DFT results

| Compound | Symmetry | Theory | Result | experiment |
|---|---|---|---|---|
| orthorhombic Fe₄Bi₂O₉ | Pbam, no. 55 | LAK | formation energy -1.69 eV per atom | - |
| triclinic Nb₂Tl₄S₁₁ | P-1, no. 2 | vdW-DF-cx | formation energy -0.58 eV per atom | - |
| A15 GaCr₃ | - | r2SCAN-L | spin moment of Cr 0.00 μB | - |
| tetradymite-type Sb₂Te₂Se | R-3m, no. 166 | LAK | lattice constant a 4.312 Å; lattice constant c 32.013 Å | a = 4.178, c = 29.896 Å (rhombohedral tetradymite, 300 K, hexagonal setting, powder XRD) |
| Sm2Ti2O5S2 | I4/mmm | GGA-PBEsol | volume 15.0 Å³ per atom | volume 15.22 Å³/atom (diffraction) |
| trigonal Pd₃P₂S₈ (palladium thiophosphate) | P-3m1, no. 164 | r2SCAN+D3 | lattice constant a 6.879 Å; lattice constant c 7.227 Å | a = 6.836, c = 7.239 Å (trigonal, single crystal) |
| tetragonal tricadmium diphosphide | - | DFT-LDA | lattice constant a 8.601 Å; lattice constant c 12.087 Å | a = 8.75 Å (tetragonal) |
| CsCl-type AgLa | - | RPBE | bulk modulus 45 GPa | bulk modulus 48.9 GPa (270 K, from measured elastic constants) |
| monoclinic EuKGeS₄ | P2₁, no. 4 | HSE | theoretical least direct gap 1.01 eV | band gap 1.71 eV |
| cubic MgCr₂O₄ (magnesium chromite) | Fd-3m, no. 227 | HSE06+D3 | theoretical band gap 4.79 eV | MgCr2O4 (Fd-3m): band gap 3.1 eV (nanostructure) |
| rock-salt silver monobromide | Fm-3m, no. 225 | r2SCAN-L | theoretical band gap 1.10 eV | band gap 2.5 eV (powder, UV-vis diffuse reflectance) |
| cubic Dy₂O₃ (dysprosium sesquioxide) | Ia-3, no. 206 | GGA-PBE | formation energy -3.57 eV per atom | formation enthalpy -446 kcal/mol (298 K) |